Calculations on FePdNi (space group Imm2) with PBEsol+DMFT yield a largest local d moment surviving at long times in the paramagnet of 2.612 μB and a largest instantaneous d-shell magnetic moment of 2.810 μB. Calculations on C6H2B2Cl2Se4 (space group P-1) (-1% (001) biaxial strain) with PET-OMAD-S+D3(BJ) (machine-learned potential) yield a cell volume per atom of 17 A^3/atom. Calculations on Cd5CuO6 (space group P31m) with SevenNet-l3i5 (machine-learned potential) yield a lowest q = 0 optical phonon frequency ν_opt (minus sign if imaginary) of 55.21 cm⁻¹. With WC, we obtain for Mn2Al (space group I4/mmm) (+1% biaxial strain parallel to (110), zero out-of-plane strain) a density of states within about 0.2 eV of the Fermi energy of 0.974 states/eV per atom and an average band velocity magnitude at E_F of 2.059 10⁵ m/s. Calculations on D019 MoIr3 (-1.5% [1-100] uniaxial strain) with r2SCAN yield a cell volume per atom of 14 A^3/atom. As measured, unstrained MoIr3 (P63/mmc) has a volume of 14.29 Å³/atom (diffraction). With PET-MAD-S 1.6 (machine-learned potential), we obtain for Ge2HgS2Te (space group P-3m1) (at 3 GPa) a cell volume per atom of 21 A^3/atom. Calculations on kotulskite (palladium monotelluride) (space group P63/mmc) (under +3.38% shear between [1-100] and [0001]) with HSE06 yield a calculated band gap E_g of 0.0 eV. As measured, unstrained PdTe (NiAs type, P63/mmc) has a band gap of 0 eV (a metal, no gap). With LDA, we obtain for C3H5AuClN (space group P21/m) (remark: doubtful) an electron band mass of 2.95 mₑ. With HSE06+D3, we obtain for HgF (mercurous fluoride) (space group I4/mmm) (under 1 GPa pressure) (remark: without LO-TO splitting) a highest phonon wavenumber at q = 0 (without LO–TO splitting) of 352 cm⁻¹. Calculations on anti-ReO3 copper nitride (+1.6% (110) biaxial strain) with r²SCAN+D3(BJ)-ATM yield a calculated minimum vertical band gap of 0.692 eV. As measured, Cu3N (Pm-3m) has a smallest direct gap of 2.15 eV (film, direct, activated reactive evaporation). With rev-vdW-DF2, we obtain for Cu2HgGeSeTe3 (space group Cm) (remark: doubtful: it includes the strain energy of another functional's geometry) a ΔH_f of -0.1 eV atom⁻¹. Calculations on Mo5Ag2 (space group C2/m) with PET-OMat-S (machine-learned potential) (remark: without LO-TO splitting) yield a highest phonon wavenumber at q = 0 (without LO–TO splitting) of 222 cm⁻¹.